F2H3 [P1, no. 1], 3 GPa by rVV10 => volume 8.5 Å3/atom
O6Se2Sn [P2_1/c, no. 14] by PBEsol+D3(BJ) => volume 14.5 Å3/atom
intermetallic AgAuSn8 [C222, no. 21], biaxial ε_∥ = -1%, (100) plane by HSE06 hybrid DFT => volume 25.2 Å3/atom
intermetallic NbW2 [C2/m, no. 12] by HSE06 hybrid DFT => volume 16.3 Å3/atom
AlBP2 [P3m1] by DFT (PBEsol) => volume 15.7 Å3/atom
intermetallic Pd2AgZn [Fm-3m, no. 225], 16 GPa by PET-OMAD-S (machine-learned potential) => volume 13.5 Å3/atom
intermetallic TaTiW2 [Fm-3m, no. 225] by SevenNet-0 (machine-learned potential) => volume 16.5 Å3/atom
TaB (tantalum boride) [Cmcm, no. 63], biaxial ε_∥ = -0.8%, (001) plane by TM => volume 11.0 Å3/atom; vs observed: unstrained TaB (Cmcm): volume = 11.21 Å³/atom (diffraction)
CsMgAgS2 (cesium magnesium silver sulfide) [Cmme, no. 67] by optPBE-vdW => volume 28.1 Å3/atom
CdSSeZn [P3m1, no. 156] by r2SCAN meta-GGA => volume 24.1 Å3/atom
BaPdSb2 (barium palladium antimonide) [Cmcm, no. 63] by HSE06 hybrid DFT => volume 28.1 Å3/atom
CuNb2OS5 [P1, no. 1], under uniaxial strain of +1.5% in the [010] direction by r2SCAN+rVV10 => volume 20.9 Å3/atom
CsRbCd2P2 (cesium rubidium cadmium phosphide) [P4mm, no. 99] by r2SCAN meta-GGA => volume 29.0 Å3/atom
intermetallic Ti2CuAg3 [P-6m2, no. 187], biaxial ε_∥ = +1.5%, (11-20) plane by DFT (PBEsol) => volume 15.8 Å3/atom
BiNY2 [P4/nmm, no. 129], biaxial ε_∥ = +1%, (110) plane by HSE06 hybrid DFT => volume 23.7 Å3/atom
As2B3InSb2 [Amm2, no. 38], biaxial ε_∥ = -3%, (001) plane by DFT (PBEsol) => volume 18.3 Å3/atom
SrCr2C2 (strontium chromium carbide) [I4/mmm, no. 139] by r2SCAN+rVV10 => volume 14.3 Å3/atom
YAlO3 (yttrium aluminum oxide) [P2_1/m, no. 11] by r2SCAN meta-GGA => volume 13.4 Å3/atom; vs observed: YAlO3 (P63/mmc): volume = 12.34 Å³/atom (diffraction)
intermetallic YHfInGa [F-43m, no. 216] by DFT (PBEsol) => volume 21.6 Å3/atom
Fr3CsPt2H4 (francium cesium platinum hydride) [Amm2, no. 38], biaxial ε_∥ = -1.5%, (100) plane by r2SCAN meta-GGA => volume 26.8 Å3/atom
Al2BPAs2 [P3m1], -1% biaxial strain in the (0001) plane by r2SCAN meta-GGA => volume 18.8 Å3/atom
BeHgZn2S4 (beryllium mercury zinc sulfide) [I-42m, no. 121] by HSE06 hybrid DFT => volume 19.5 Å3/atom
Ge3PbSiSn7 [P3m1, no. 156] by PET-MAD-S 1.6 (machine-learned potential) => volume 31.4 Å3/atom
B4N2PAs [R3m], -1.5% uniaxial strain along [0001] by HSE06 hybrid DFT => volume 9.0 Å3/atom